First-principles data

At the DFT-PBEsol level, CuIn5Se8 (#216) shows a volume of 25.0 Å³ per atom.

According to DFT-PBE, hexagonal La2O3 (P-3m1) (-2% uniaxial strain along [1-100]) has a calculated smallest direct gap of 3.969 eV. As measured, La2O3 (C-form, Ia-3) has an optical gap of 5.6 eV (film, onset of strong absorption, UV absorption edge).

At the DFT (r2SCAN) level, GaAlN2 (#46) (remark: doubtful: it includes the strain energy of another functional's geometry) shows a formation energy of -1.09 eV per atom.

At the DFT (LDA) level, Nb4AlC3 MAX phase (shear strain of +3.6% between the [1-100] and [11-20] directions) shows a density of states within about 0.4 eV of the Fermi level of 0.290 states/eV per atom.

According to rVV10, NiGeSe2 (#99) has a mean Fermi velocity of 4.446 10⁵ m/s.

According to DFT (r2SCAN), WTiS3Se (#156) (in the unit cell of WSnS3Se) has a calculated band gap of 0.00 eV.

According to DFT-PBEsol, TaSbSe5 (#10) has a mean distance from the Se site to its first shell of neighbours of 2.635 Å.

According to DFT-PBE, Fe2CoPdNi4 (#47) (-2.25% [010] uniaxial strain) has a density of states within about 0.2 eV of the Fermi level of 0.706 states/eV per atom, a spin polarisation near the Fermi level of -58.90 % and a largest spin moment on one atom of 2.848 μB.

According to revPBE, orthorhombic tridymite (SiO2) (#20) (+3% [010] uniaxial strain) has an electron effective mass of 0.56 electron masses. As measured, SiO2 (amorphous) has an electron mass of 0.5 m_e (film, tunnelling effective mass, thermally grown thin oxide, Fowler-Nordheim tunnelling).

At the MACE-MPA-0 (machine-learned potential) level, Ba4PdO6 (R-3c) (+1.6% biaxial strain in the (10-10) plane) shows an energy relative to the unstrained cell of 3.453 meV/atom and a mean in-plane stress, positive in tension of 1.830 GPa.

At the rigid-ion Morse (force field) level, SnSiO4 (Cmmm) (+1.5% biaxial strain in the (010) plane) shows an energy relative to the unstrained cell of 9.367 meV/atom and a mean in-plane stress, positive in tension of 9.615 GPa.

At the PBE+U level, PdCrAsO4 (#15) shows a formation energy of -1.42 eV per atom.

At the PET-MAD-S 1.6 (machine-learned potential) level, ScYN2 (#123) shows a volume of 13.1 Å³ per atom.

At the DFT-PBEsol level, MnIrB2P2 (P1) (at 4 GPa) (remark: doubtful: the cells may differ in a second way, such as a distortion that only some of them made, so their differences needn't come from the stated change) shows a lattice constant a of 3.378 Å, a lattice constant b of 4.064 Å, a lattice constant c of 5.021 Å, a density of 8.274 g/cm³, a mean distance to the nearest neighbour of 2.077 Å and a shortest distance from Ir to its first shell of neighbours of 2.134 Å.

According to DFT-PBEsol, Be (#194) (+1.6% (0001) biaxial strain) (remark: without LO-TO splitting) has a highest zone-center phonon of 694 cm⁻¹.

According to SevenNet-0+D3(BJ) (machine-learned potential), Cs2AgBiBr6 (I4/mmm) has a volume of 36.2 Å³ per atom.

At the DFT-PBEsol level, TaWGe2Si2 (#12) (+2% (010) biaxial strain) shows an energy relative to the unstrained cell of 11.88 meV/atom and a mean in-plane stress, positive in tension of 6.477 GPa.

According to rev-vdW-DF2, SnO (P4/nmm) (on the lattice of PbO) has a mean distance to the nearest neighbour of 2.300 Å and a mean distance from the Sn site to its 4 nearest neighbours of 2.300 Å.

According to DFT-PBEsol, α-NiS (#194) (remark: without LO-TO splitting) has a highest zone-center phonon of 290 cm⁻¹. As measured, NiS (R3m) has a highest zone-centre phonon of 370 cm⁻¹ (Raman).

At the DFT-PBE level, MnSnO3 (R3c) (-4.5% biaxial strain in the (0001) plane) shows a largest spin moment on one atom of 4.157 μB, an energy relative to the unstrained cell of 45.56 meV/atom and a mean in-plane stress, positive in tension of -13.20 GPa.

At the DFT-PBEsol level, In2AlN2Sb (P3m1) shows a volume of 18.0 Å³ per atom.

According to revPBE, TaNbCN (P4/mmm) (+2.4% biaxial strain in the (100) plane) has a calculated band gap of 0.00 eV.

According to DFT-PBE, LaNbO4 (P-4m2) (on the lattice of LuNbO4) (remark: without LO-TO splitting) has a highest zone-center phonon of 704 cm⁻¹. In the lab, LaNbO4 (C2/c) shows a highest zone-centre phonon of 803 cm⁻¹ (at room temperature, by Raman spectroscopy, on a polycrystal).

According to DFT-PBEsol, RhNi2 (P-3m1) has a density of states within about 0.2 eV of the Fermi level of 1.665 states/eV per atom, a mean Fermi velocity of 2.699 10⁵ m/s, a spin polarisation near the Fermi level of -42.25 % and a largest spin moment on one atom of 0.758 μB.